Formula & Symmetry & Case & Theory & Remark & Result & experiment \\
\hline
In3Ag8Sr3 & C2/m & neutral V_Ag (6-fold site), 28-atom supercell & HSE03 & - & DOS near E_F (about ±0.4 eV) 0.418 states/eV per atom & - \\
δ′-Ti2N & I41/amd & Ag substituting for Ti, 1 in 20 & r²SCAN & - & energy of substitution 3.76 eV & - \\
antifluorite Mg2Ge & - & Ca_Mg, 1 out of 16 & mBEEF & - & theoretical widest band gap in the vicinity of the Fermi level 0.644 eV; theoretical energy gap between occupied and unoccupied states 0.644 eV & undoped Mg2Ge (Fm-3m): band gap 0.54 eV (polycrystal) \\
Ru6ZrHf5 & Cmmm & neutral V_Hf (site 1 of 3), 36 atoms per supercell, pure elements as reference & PBEsol & - & E_form 4.23 eV & - \\
CuNi3S8 & R-3 & - & PBEsol & - & a 7.895 angstrom; c 9.579 angstrom & - \\
ZnRuBaP & - & (100)-oriented slab, about 8 Å thick, orientation given in the ordered crystal's axes, with osmium in place of the outermost ruthenium & HSE06 & - & vacuum work function 2.91 eV & - \\
Ni5Pd2Co3 & Cm & neutral V_Ni (next to 4 Co and 8 Ni), 30 atoms per supercell, pure elements as reference & r²SCAN-L & doubtful: it includes the strain energy of another functional's geometry & E_form 1.35 eV & - \\
trigonal Se & P3121 & Ag_Se, 11.1% Ag-doped & HSE06+D3(BJ) & doubtful: a missing or small moment may come from starting with too little spin, or none & theoretical energy gap between occupied and unoccupied states 0.000 eV & - \\